Calculated properties

PBEsol gives MgZnO2 [P4mm] (+1.5% uniaxial strain along [001], other dimensions held) (remark: without LO-TO splitting) a highest phonon wavenumber at q = 0 (without LO–TO splitting) of 590 1/cm.
rev-vdW-DF2 gives BN [P63/mmc] (relaxed from the NiAs structure type) a calculated minimum direct band gap of 5.138 eV. Experimentally, BN (hexagonal (layered), P63/mmc) has a smallest direct gap of 6.42 eV (film, 300 K, photocurrent excitation spectroscopy).
PBEsol gives NaVO2 [C2/m] (+2.4% (100) biaxial strain) a mean density of states in a window of roughly ±0.4 eV centred on EF of 0.596 states/eV per atom, a maximum site-projected spin moment of 1.471 μ_B, a strain energy of 8.458 meV per atom and a direction-averaged in-plane stress σip (positive for tension) of 5.679 GPa. As measured, unstrained NaVO2 (C2/m) has an ordered moment of 0.98 μB (powder, for V).
GFN1-xTB (tight binding) predicts that rutile (TiO2) (+0.75% (001) biaxial strain) has a frequency of the lowest Γ-point optical mode (negative values denote imaginary frequencies) of -173.1 1/cm.
MACE-MPA-0 (machine-learned potential) predicts that CrTiSiN [R3m] has a shear modulus (VRH average) of 66.20 GPa, an E_VRH of 171.9 GPa, an elastic tensor component C11 of 219.5 GPa, an elastic tensor component C12 of 79.16 GPa, an elastic tensor component C13 of 104.1 GPa and an elastic tensor component C33 of 286.1 GPa.
SevenNet-l3i5+D3(BJ) (machine-learned potential) predicts that InAlS3 [Cm] has a bulk modulus B of 62 GPa.
GFN1-xTB (tight binding) gives 1T-TiSe2 (P = 4.5 GPa) (remark: doubtful: it relaxed to a cell whose proportions differ from the given one's by over 8%) a mean density of states in a window of roughly ±0.2 eV centred on EF of 0.724 states/eV per atom and a mean carrier speed at the Fermi energy of 1.049 10⁵ m/s.
PBE gives NaTiNBr [R3m] (remark: doubtful) a mean density of states in a window of roughly ±0.2 eV centred on EF of 0.315 states/eV per atom and a spin polarisation in the vicinity of the Fermi level of 54.88 %.
SevenNet-0 (machine-learned potential) predicts that AgGaSSe [I212121] has a volume of 23.9 A^3/atom.
rigid-ion Morse (force field) gives ZnSnO3 [R32] (+2.4% biaxial strain in the (0001) plane) a volume of 11.5 A^3/atom.
PBE gives Ni3Fe [I4/mmm] a mean density of states in a window of roughly ±0.2 eV centred on EF of 0.966 states/eV per atom, a spin polarisation in the vicinity of the Fermi level of -67.61 % and a maximum site-projected spin moment of 2.743 μ_B. Experimentally, Ni3Fe (phase not stated) has an ordered moment of 2.97 μB (for Fe, ordered alloy, order about 0.9 assumed, neutron diffraction).
PBE+D3(BJ) predicts that HfZrTi2Se8 [P2/m] has an E_f of -1.21 eV atom⁻¹.